Simulation summary

formula; symmetry; system; theory; average volume per atom [Å³ per atom]; experiment
V8O15; C2/m; -; r2SCAN meta-GGA; 11.0; V8O15 (P-1): volume 9.90 Å³/atom (diffraction)
LiHgBO3; C2/c; -; r2SCAN meta-GGA; 11.7; -
BiAlWO6; Pna21; -; r2SCAN meta-GGA; 11.7; -
monoclinic Zn2Co2B; C2/m; -; DFT-LDA; 10.2; -
CsPd2Sb2; I4/mmm; -; r2SCAN+rVV10; 29.3; -
tetragonal Ni5TiTe2; I4/mmm; without spin polarization; r2SCAN meta-GGA; 16.6; -
monoclinic SnCd3SF6; Pc; -; r2SCAN+rVV10; 15.1; -
trigonal Zr10ON10; P3; -; r2SCAN meta-GGA; 12.4; -
rhombohedral Er2GeI2; R-3m; -; optB86b-vdW; 31.2; -
monoclinic Hf29MnN40; C2/m; -; r2SCAN meta-GGA; 13.0; -
hexagonal W3Ti3C5N; P63mc; -; r2SCAN meta-GGA; 10.1; -
tetragonal WLi9N5; I-4; -; r2SCAN meta-GGA; 9.7; -
rhombohedral PtBaRa; R3m; -; r2SCAN+rVV10; 45.7; -
ZrMoC2; P63/mmc; -; r2SCAN meta-GGA; 11.4; -
cubic Sn3Al4Ga6Mg3P16; P-43n; -; r2SCAN meta-GGA; 22.0; -
Sr2Pt2Al; Immm; -; DFT (PBEsol); 23.2; -